Computed values

| Crystal | Space group | Method | Remark | Result | observed |
|---|---|---|---|---|---|
| Mn5FeSi2 | P4/mmm | r2SCAN | the magnetic order is undecided | maximum magnetic moment on an individual atom 3.50 μB; magnetisation μ_0M 1.02 T; spin polarization ratio at the Fermi energy (absolute value) 3 %; energy of the lowest non-ferromagnetic order relative to the ferromagnetic state -83 meV per magnetic atom | - |
| LiNiO2 | Pmmn, No. 59 | r2SCAN+U | - | maximum magnetic moment on an individual atom 0.92 μB; magnetisation μ_0M 0.00 T; energy of the lowest non-ferromagnetic order relative to the ferromagnetic state -86 meV per magnetic atom | - |
| NaMn2O3(OH) | P-1, No. 2 | r2SCAN+U+rVV10 | - | maximum magnetic moment on an individual atom 3.30 μB; magnetisation μ_0M 0.00 T; energy of the lowest non-ferromagnetic order relative to the ferromagnetic state -42 meV per magnetic atom | - |
| Cs2Co2O5 | P6_3, No. 173 | r2SCAN+U | - | maximum magnetic moment on an individual atom 2.80 μB; magnetisation μ_0M 0.00 T; energy of the lowest non-ferromagnetic order relative to the ferromagnetic state -472 meV per magnetic atom | - |
| SrCrF4 | Cmc21 | r2SCAN+rVV10 | - | maximum magnetic moment on an individual atom 3.06 μB; magnetisation μ_0M 0.00 T; energy of the lowest non-ferromagnetic order relative to the ferromagnetic state -7.5 meV per magnetic atom | - |
| Lu2Mg2Co15 | P-3m1, No. 164 | r2SCAN | - | maximum magnetic moment on an individual atom 2.03 μB; magnetisation μ_0M 1.13 T; spin polarization ratio at the Fermi energy (absolute value) 61 %; energy of the lowest non-ferromagnetic order relative to the ferromagnetic state 45 meV per magnetic atom | - |
| Zn7Mn2O9 | P31m, No. 157 | r2SCAN+U | - | maximum magnetic moment on an individual atom 3.98 μB; magnetisation μ_0M 0.00 T; energy of the lowest non-ferromagnetic order relative to the ferromagnetic state -92 meV per magnetic atom | - |
| AgMnCl3 | Pm-3m | r2SCAN+U | - | maximum magnetic moment on an individual atom 4.39 μB; magnetisation μ_0M 0.00 T; energy of the lowest non-ferromagnetic order relative to the ferromagnetic state -60 meV per magnetic atom | - |
| Cr2NiSb3 | R32, No. 155 | r2SCAN | - | maximum magnetic moment on an individual atom 3.15 μB; magnetisation μ_0M 0.00 T; spin polarization ratio at the Fermi energy (absolute value) 0.0 %; energy of the lowest non-ferromagnetic order relative to the ferromagnetic state -184 meV per magnetic atom | - |
| Sc6Co6Ni16Al | Fm-3m | r2SCAN | - | maximum magnetic moment on an individual atom 1.80 μB; magnetisation μ_0M 0.40 T; spin polarization ratio at the Fermi energy (absolute value) 32 %; energy of the lowest non-ferromagnetic order relative to the ferromagnetic state 34 meV per magnetic atom | - |
| GdY2H4 | R-3m | r2SCAN | - | maximum magnetic moment on an individual atom 7.08 μB; magnetisation μ_0M 0.90 T; spin polarization ratio at the Fermi energy (absolute value) 23 %; energy of the lowest non-ferromagnetic order relative to the ferromagnetic state 2 meV per magnetic atom | - |
| Li5Fe2Si2O9 | C2/m, No. 12 | r2SCAN+U | - | maximum magnetic moment on an individual atom 3.70 μB; magnetisation μ_0M 0.00 T; energy of the lowest non-ferromagnetic order relative to the ferromagnetic state -0.8 meV per magnetic atom | - |
| FeHfO3 | R-3, No. 148 | PBE | - | maximum magnetic moment on an individual atom 3.41 μB; magnetisation μ_0M 0.78 T; spin polarization ratio at the Fermi energy (absolute value) 100 %; energy of the lowest non-ferromagnetic order relative to the ferromagnetic state 11 meV per magnetic atom | - |
| K2Mn3Te4 | Ibam | r2SCAN | - | maximum magnetic moment on an individual atom 4.32 μB; magnetisation μ_0M 0.00 T; energy of the lowest non-ferromagnetic order relative to the ferromagnetic state -217.3 meV per magnetic atom | - |
| MgMnBrCl3 | Cc, No. 9 | r2SCAN+U+rVV10 | - | maximum magnetic moment on an individual atom 4.46 μB; magnetisation μ_0M 0.00 T; energy of the lowest non-ferromagnetic order relative to the ferromagnetic state -17 meV per magnetic atom | - |
| AgCrS2 | R3m | r2SCAN | - | maximum magnetic moment on an individual atom 2.76 μB; magnetisation μ_0M 0.00 T; energy of the lowest non-ferromagnetic order relative to the ferromagnetic state -3 meV per magnetic atom | ordered moment = 2.66 μB (for Cr, at 1.5 K, by neutron diffraction, on a powder) |